First-principles data

Q: What does r2SCAN+rVV10 give for the Cu₃Au(111)–Ta-terminated ε-Fe2N-structured Ta₂N(10−11) interface?
A: The ideal work of separation is 3.77 J/m², the metal–substrate work of adhesion Wa (not exceeding 2σ_metal) is 3.26 J/m², the contact angle is 0 degrees and the separation between the metal and substrate slabs is 1.67 Å.

Task: estimate the r2SCAN+rVV10 result for a film of ζ-Fe2N-type W₂C(010) on 4H SiC(10-10).
Answer: smallest cross-interface atomic separation 1.86 Å and interfacial dipole energy -0.359 eV

Task: estimate the r2SCAN+rVV10 result for a film of fcc Cu(111) on hexagonal ZnO(0001)A (remark: this method failed a lab check: work of separation).
Answer: ideal work of separation 1.93 J/m²

Q: What does a dielectric-dependent hybrid with spin–orbit coupling give for β-Al0.25In0.25Ga1.5O3/β-AlIn0.5Ga0.5O3 on β-Ga2O3(−201)?
A: The conduction band lineup (β-AlIn₀.₅Ga₀.₅O₃ measured from β-Al₀.₂₅In₀.₂₅Ga₁.₅O₃) is 0.187 eV, the calculated bandgap of β-Al₀.₂₅In₀.₂₅Ga₁.₅O₃ is 5.05 eV and the calculated bandgap of β-AlIn₀.₅Ga₀.₅O₃ is 5.13 eV.

Q: What does r2SCAN+rVV10 give for Fm-3m Fe3Si(110) on Pnma GdScO3(100) (remark: this method failed a lab check: work of separation)?
A: The ideal work of separation is 1.52 J/m².

Task: estimate the r2SCAN+rVV10 result for a film of orthorhombic SnS(100) on cubic Si(111).
Answer: smallest cross-interface atomic separation 2.21 Å

Task: estimate the r2SCAN+rVV10 result for I-42m Cu2HgSiTe4(103) on Fd-3m Si(100), fit 2.
Answer: smallest cross-interface atomic separation 2.20 Å and interfacial dipole energy -0.469 eV

Q: What does r2SCAN+rVV10 give for a film of NaCl-type TmN(100) on orthorhombic GeAsSe(001)?
A: The ideal work of separation is 0.491 J/m², the smallest cross-interface atomic separation is 2.97 Å and the interfacial dipole energy is -0.630 eV.

Q: What does r2SCAN+rVV10 give for VTe₂/1L MoSi₂N₄?
A: The Wad (unrelaxed) is 0.299 J/m², the sheet-to-surface distance is 3.60 Å, the contact work function is 4.69 eV and the vacuum level shift on adding the 2D layer is -0.137 eV.

Task: estimate the r2SCAN+rVV10 result for a film of tetragonal BaSe₃(100) on rhombohedral B(10-11).
Answer: smallest cross-interface atomic separation 2.07 Å and interfacial dipole energy -0.316 eV

Q: What does r2SCAN+rVV10 give for a film of tetragonal Ba₂Nb₅O₉(001) on B3 BeTe(100), fit 2 (remark: this method failed a lab check: work of separation)?
A: The ideal work of separation is 1.52 J/m².

Q: What does r2SCAN+rVV10 give for a film of bct In(101) on cubic VN(100)?
A: The ideal work of separation is 0.904 J/m², the smallest cross-interface atomic separation is 2.44 Å and the contact potential difference Φ(In) − Φ(VN) is 0.260 eV.

Q: What does r2SCAN+rVV10 give for a film of PbFCl-type NdSF(001) on cubic BaSnO₃(100)?
A: The ideal work of separation is 1.26 J/m², the smallest cross-interface atomic separation is 2.47 Å and the interfacial dipole energy is 0.572 eV.

Task: estimate the r2SCAN+rVV10 result for a film of hexagonal PtSb(10-10) on cubic Ge(110).
Answer: smallest cross-interface atomic separation 2.47 Å and interfacial dipole energy -0.0914 eV

Task: estimate the r2SCAN with HSE06 band edges result for CrTi/SiO₂ (remark: a learned potential made the glass; doubtful).
Answer: p-type barrier height 5.53 eV

Q: What does r2SCAN+rVV10 give for Im-3m V(100) on Fm-3m CaO(100)?
A: The smallest cross-interface atomic separation is 2.07 Å and the interfacial dipole energy is 2.89 eV.

Q: What does r2SCAN+rVV10 give for a film of TiSi₂(001) [Fddd] on tetragonal FePt(101)?
A: The ideal work of separation is 3.97 J/m², the smallest cross-interface atomic separation is 2.46 Å and the contact potential difference Φ(TiSi₂) − Φ(FePt) is -1.01 eV.

Q: What does r2SCAN+rVV10 give for a film of hexagonal NbSe₂(0001) on cubic HfPdSn(110)?
A: The smallest cross-interface atomic separation is 2.48 Å and the interfacial dipole energy is 1.56 eV.

Q: What does r2SCAN with HSE06 band edges give for Y3Ta on amorphous SiO2 (remark: a learned potential made the glass; doubtful)?
A: The p-type barrier height is 5.98 eV.

Q: What does r2SCAN+rVV10 give for a film of trigonal Sb₂Te(0001) on cubic SiGe(110)?
A: The smallest cross-interface atomic separation is 2.61 Å and the interfacial dipole energy is -0.183 eV.

Task: estimate the r2SCAN+rVV10 result for a film of tetragonal Hf₃Ge(110) on cubic SiGe(110).
Answer: smallest cross-interface atomic separation 2.49 Å and interfacial dipole energy -0.964 eV

Q: What does r2SCAN+rVV10 with HSE06 band edges give for 1L-HfS₂/1L-TeO₂ (remark: this method failed a lab check: barrier for holes)?
A: The valence band lineup (TeO₂ measured from HfS₂) is 0.277 eV.

Q: What does HSE06 with spin–orbit coupling give for InGaAs (81.25% In)/In₀.₈₇₅Al₀.₁₂₅As₀.₇₅P₀.₂₅, (001) orientation, at the in-plane lattice constant of In₀.₆₂₅Al₀.₃₇₅As?
A: The conduction band lineup (In₀.₈₇₅Al₀.₁₂₅As₀.₇₅P₀.₂₅ measured from In₀.₈₁₂₅Ga₀.₁₈₇₅As) is 0.249 eV, the valence band lineup (In₀.₈₁₂₅Ga₀.₁₈₇₅As measured from In₀.₈₇₅Al₀.₁₂₅As₀.₇₅P₀.₂₅) is 0.167 eV, the calculated bandgap of In₀.₈₁₂₅Ga₀.₁₈₇₅As is 0.412 eV and the calculated bandgap of In₀.₈₇₅Al₀.₁₂₅As₀.₇₅P₀.₂₅ is 0.828 eV.

When AgGaTe2 (I-42d) is measured, the volume is 29.51 Å³/atom (diffraction).
Task: estimate the r2SCANh result for chalcopyrite silver gallium ditelluride.
Answer: volume per atom 30.6 Å³ per atom